First-principles data

According to PBEsol, a neutral Se interstitial in CdZn3S2Se2 (Cm) (under +2.4% of biaxial strain in the (11-20) plane (on the ordered crystal's own axes), 32-atom cell) has a computed largest spacing between adjacent energy levels near the Fermi level of 0.905 eV and a computed occupied-unoccupied gap of 0.905 eV.

According to r2SCAN+rVV10, trigonal CdZn₂Te₃ (P3m1) has a computed largest spacing between adjacent energy levels near the Fermi level of 1.368 eV and a computed occupied-unoccupied gap of 1.368 eV.

At the PBE0@PBE level, neutral interstitial hydrogen in monoclinic KReO₄ (C2/c) (24-atom simulation cell) shows a computed largest spacing between adjacent energy levels near the Fermi level of 3.100 eV, a computed occupied-unoccupied gap of 2.819 eV, a total magnetic moment per cell of 1 Bohr magnetons and a largest local magnetic moment (spin contribution) of 0.578 Bohr magnetons.

At the PBE+U level, tetragonal PbTiO₃ (P4mm) shows a computed largest spacing between adjacent energy levels near the Fermi level of 2.419 eV and a computed occupied-unoccupied gap of 2.419 eV.

According to HSE03, a neutral Zn-on-Te antisite (site 5 of 6) in MgZn2Te3 (P3m1) (36-atom cell) (remark: doubtful: the moment doesn't fit the electron count, so bands are partly filled on this k-mesh) has a computed largest spacing between adjacent energy levels near the Fermi level of 0.767 eV, a computed occupied-unoccupied gap of 0.000 eV, a total magnetic moment per cell of 1 Bohr magnetons and a largest local magnetic moment (spin contribution) of 0.108 Bohr magnetons.

According to HSEsol, goethite (HFeO₂) (Pnma) has a computed largest spacing between adjacent energy levels near the Fermi level of 3.222 eV, a computed occupied-unoccupied gap of 3.222 eV and a largest local magnetic moment (spin contribution) of 4.161 Bohr magnetons. In the lab, it shows an ordered moment of 4 μB (α (goethite), for Fe).

At the HSE06 level, substitutional nitrogen on the oxygen site (next to 2 Hf) in trigonal Ba₃Hf₂SnO₉ (P3̄m1) (1/18 substitution) shows a computed largest spacing between adjacent energy levels near the Fermi level of 3.381 eV, a total magnetic moment per cell of 1 Bohr magnetons and a largest local magnetic moment (spin contribution) of 0.583 Bohr magnetons.

At the r2SCAN level, monoclinic Sn₂GeSiO₈ (C2) shows a computed largest spacing between adjacent energy levels near the Fermi level of 3.235 eV and a computed occupied-unoccupied gap of 3.235 eV.

At the PBEsol level, a sheet of Ge2SSe shows a computed largest spacing between adjacent energy levels near the Fermi level of 0.987 eV and a computed occupied-unoccupied gap of 0.987 eV.

According to HSE06, a neutral Ge interstitial in zinc-blende SiGe (F-43m) (54-atom cell) (remark: doubtful: the step to a band edge, which was taken from another method's bands, may not hold here) has a computed largest spacing between adjacent energy levels near the Fermi level of 0.587 eV and a computed occupied-unoccupied gap of 0.086 eV. In the lab, Si0.5Ge0.5 (alloy, amorphous) shows an optical gap of 1.45 eV (film, hydrogenated a-Si,Ge:H, about 50 at.% Ge, glow discharge, Tauc plot).

According to HSE06, a neutral sulfur antisite on the selenium site in orthorhombic ordered MoS₁.₅Se₀.₅ (Pmn2₁) (24-atom simulation cell) has a computed largest spacing between adjacent energy levels near the Fermi level of 1.328 eV and a computed occupied-unoccupied gap of 1.328 eV. Experiment gives MoS1.5Se0.5 (alloy, P63/mmc) an optical gap of 1.79 eV (1 layer, photoluminescence).

According to HSE06+D3(BJ)-ATM, P substituting for As in thortveitite-type Mg2As2O7 (C2/m) (1 in 6) has a computed largest spacing between adjacent energy levels near the Fermi level of 5.277 eV and a computed occupied-unoccupied gap of 5.277 eV.

At the AM05 level, substitutional hafnium on the yttrium site in trigonal YScInN₃ (P3m1) (1/4 substitution) shows a computed largest spacing between adjacent energy levels near the Fermi level of 0.994 eV and a computed occupied-unoccupied gap of 0.000 eV.

According to HSE06@PBE, a neutral tellurium vacancy defect (site 2 of 2) in rhombohedral ordered CdSe₀.₅Te₀.₅ (R3m) (32-atom simulation cell) has a computed largest spacing between adjacent energy levels near the Fermi level of 0.732 eV.

According to PBEsol+D3(BJ), chalcopyrite BeSiN2 (I-42d) has a computed largest spacing between adjacent energy levels near the Fermi level of 3.440 eV and a computed occupied-unoccupied gap of 3.440 eV.

According to HSE06@PBE, substitutional selenium on the sulfur site (next to 3 Hf) in trigonal ordered Hf₀.₅Zr₀.₅S₂ (P3̄m1) (1/16 substitution) has a computed largest spacing between adjacent energy levels near the Fermi level of 1.804 eV and a computed occupied-unoccupied gap of 1.804 eV.